Calculated properties

Q: What does PET-OMat-S+D3(BJ) (machine-learned potential) give for ordered Hg₀.₂Zn₀.₈Se₀.₄Te₀.₆ in R3m, rhombohedral (+1.2% uniaxial strain along [11-20]) (remark: without LO-TO splitting)?
A: The highest optical phonon frequency at Γ is 215 cm^-1.

Q: What does PBEsol give for Hf₂InAlC in P4/mmm, tetragonal (remark: without LO-TO splitting)?
A: The highest optical phonon frequency at Γ is 695 cm^-1.

Q: What does rev-vdW-DF2 give for gamma-InSe in R3m (+1.2% biaxial strain in the (0001) plane) (remark: without LO-TO splitting)?
A: The highest optical phonon frequency at Γ is 212 cm^-1.
Experiment gives unstrained InSe (gamma (layered), R3m) a highest zone-centre phonon of 227 cm⁻¹ (Raman).

Q: What does HSE06 give for YInO₃ (yttrium indate) in P6₃/mmc, hexagonal (on the lattice of LaInO3) (remark: without LO-TO splitting)?
A: The highest optical phonon frequency at Γ is 584 cm^-1.
In experiments on unstrained YInO3 (P63cm), the highest zone-centre phonon is 611 cm⁻¹ (powder, 295 K, Raman).

Q: What does MACE-MPA-0 (machine-learned potential) give for Y₂CuZnAs₂O₂ in P4̄m2, tetragonal (+2.4% biaxial strain in the (110) plane) (remark: without LO-TO splitting)?
A: The highest optical phonon frequency at Γ is 484 cm^-1.

Task: estimate the optB88-vdW result for LaHBr₂ in R3m, rhombohedral (remark: without LO-TO splitting).
Answer: highest optical phonon frequency at Γ 1021 cm^-1

Task: estimate the r²SCAN result for In₇P₂As₄Sb in R3m, rhombohedral (remark: without LO-TO splitting).
Answer: highest optical phonon frequency at Γ 318 cm^-1

Q: What does PET-OMat-S (machine-learned potential) give for CoNi₃Ga₄Ge₄ in I4̄2m, tetragonal (-2.4% uniaxial strain along [110]) (remark: without LO-TO splitting)?
A: The highest optical phonon frequency at Γ is 259 cm^-1.

Q: What does EAM (force field) give for WMo2Al in Ama2 (remark: without LO-TO splitting)?
A: The highest optical phonon frequency at Γ is 326 cm^-1.

Task: estimate the PET-OMat-S (machine-learned potential) result for Ta2NbWC3 in R3m (remark: without LO-TO splitting).
Answer: highest optical phonon frequency at Γ 657 cm^-1

Q: What does MACE-MPA-0 (machine-learned potential) give for TiFeCoSi in F-43m (remark: without LO-TO splitting)?
A: The highest optical phonon frequency at Γ is 346 cm^-1.

Task: estimate the HSE06 result for ordered Mg₀.₅Hg₀.₅SnP₂ in I4̄, tetragonal (+1.6% uniaxial strain along [001], other dimensions held) (remark: without LO-TO splitting).
Answer: highest optical phonon frequency at Γ 360 cm^-1

Task: estimate the HSE06 result for Hf₃C₂N in P3̄m1, trigonal (remark: without LO-TO splitting).
Answer: highest optical phonon frequency at Γ 674 cm^-1

Task: estimate the BEEF-vdW result for open-framework elemental silicon (Si24) (+0.8% uniaxial strain along [010]) (remark: without LO-TO splitting).
Answer: highest optical phonon frequency at Γ 517 cm^-1
In the lab, unstrained Si (Fd-3m) shows a highest zone-centre phonon of 521 cm⁻¹ (at room temperature, by Raman spectroscopy).

Task: estimate the PBEsol result for GaAl₂Sb₃ in C222₁, orthorhombic (remark: without LO-TO splitting).
Answer: highest optical phonon frequency at Γ 329 cm^-1

Q: What does PBEsol give for ordered Ge₂.₅Sn₀.₅N₄ in R3̄m, rhombohedral (remark: without LO-TO splitting)?
A: The highest optical phonon frequency at Γ is 801 cm^-1.